1. tetragonal Cr2Ir2Co2GaSi in P-4m2, no. 115: DFT-r2SCAN net spin moment 0.88 μB per atom
2. tetragonal ScTaN2O in P4mm, no. 99: SevenNet-l3i5+D3(BJ) (machine-learned potential) mean atomic volume 13.9 Å^3/atom
3. tetragonal MnZn in P4/mmm, no. 123: DFT-PBEsol vL (polycrystal) 5.076 km s⁻¹, transverse sound velocity vt of the polycrystalline aggregate 2.810 km s⁻¹, Debye temperature ΘD from the average sound velocity 399.4 K
4. Ba2UMnS6 in Fm-3m: HISS net spin moment 0.50 μB per atom
5. rhombohedral NaBrF6 in R-3m, no. 166: AM05 formation energy per atom -1.48 eV/atom
6. triclinic C7H5NO5 in P-1, no. 2, +0.75% isotropic strain within the (001) plane: rVV10 mean atomic volume 9.7 Å^3/atom; vs expt.: unstrained C7H5NO5 (P-1): volume 10.21 Å³/atom (298 K, diffraction)
7. Ta6MoW4Ni in Imm2: MACE-MPA-0 (machine-learned potential) bulk modulus K 271 GPa
8. Cs2KTiF6 in Fm-3m: vdW-DF-cx net spin moment 0.10 μB per atom
9. trigonal KFeO6Cl in P312, no. 149, at a pressure of 5 GPa: DFT-HSE06 net spin moment 0.22 μB per atom
10. tetragonal PtB in I4/mmm, no. 139: DFT-r2SCAN cell length a 3.819 Å, unit-cell parameter c 7.518 Å, volumetric mass density 12.47 g/cm³, mean nearest-neighbor separation 1.937 Å, shortest B nearest-neighbour distance 1.707 Å, longest center-to-vertex distance in the B coordination polyhedron 1.707 Å; vs expt.: PtB (hexagonal, P63/mmc): density 17.25 g/cm³ (theoretical density)
11. BaZnSi in P63/mmc: rMS-RPBEl calculated band gap 0.00 eV
12. orthorhombic MgZn5S6 in C222, no. 21: DFT-PBEsol mean atomic volume 19.8 Å^3/atom
13. hexagonal U2Fe3Si in P6_3/mmc, no. 194: DFT-HSE06 (remark: doubtful: a missing or small moment may come from starting with too little spin, or none) DOS near EF (about ±0.4 eV) 0.694 states/eV per atom
14. orthorhombic BaAg2 in Cmmm, no. 65: DFT-PBEsol bulk modulus K 39 GPa
15. triclinic BeHgZn2Te2Se2 in P1, no. 1: DFT-HSE06 volumetric mass density 6.116 g/cm³, mean nearest-neighbor separation 2.423 Å, cell length a 5.882 Å, cell length b 5.900 Å, unit-cell parameter c 7.179 Å, average nearest-neighbor distance at the 4-coordinate Be site 2.366 Å
16. HfTiZr2Se2Te6 in P1: r2SCAN+D3(BJ)-ATM (remark: doubtful: it includes the strain energy of another functional's geometry) formation energy per atom -1.10 eV/atom